Calculated properties

Task: estimate the GGA-PBEsol result for a sheet of InSbTe3 (+2% uniaxial strain along a shortest lattice vector) (remark: doubtful).
Answer: ionization potential (IP) 4.9 eV

Task: estimate the PW91 result for TiN.
Answer: atomic volume 10 Å³/atom
As measured, it has a volume of 9.51 Å³/atom (diffraction).

Q: What does PBE+D3(BJ) give for WMo3Te8 (space group #6)?
A: The formation energy is -0.2 eV per atom.

Task: estimate the GGA-PBE result for Cs2PbSnCl6 (space group #123).
Answer: hole effective mass mh* harmonically averaged over directions 0.164 mₑ, modulus of rigidity (Hill average) 9.57 GPa, E_Hill 25.16 GPa, elastic stiffness coefficient c11 49.95 GPa and elastic stiffness coefficient c12 8.84 GPa

Q: What does GFN1-xTB (tight binding) give for Sn2Ge5Si5 (space group #156)?
A: The K0 is 67 GPa.

Task: estimate the GGA-PBEsol result for ScInGaN3 (space group #44) (-2.4% biaxial strain parallel to (001)).
Answer: longest Ga bond length in the first coordination shell 1.976 Å and strain perpendicular to the (001) plane 3.022 %

Q: What does HSE06@PBE give for KSrIn3P4 (space group P-43m)?
A: The theoretical minimum direct energy gap is 0.918 eV.

Task: estimate the GGA-PBEsol result for PbSiO3 (space group Pm-3m).
Answer: modulus of rigidity (Hill average) 129.9 GPa, E_Hill 325.5 GPa, elastic stiffness coefficient c11 307.1 GPa, elastic stiffness coefficient c12 175.3 GPa and elastic stiffness coefficient c44 204.2 GPa
Experimentally, PbSiO3 (amorphous) has a Young's modulus of 44.08 GPa.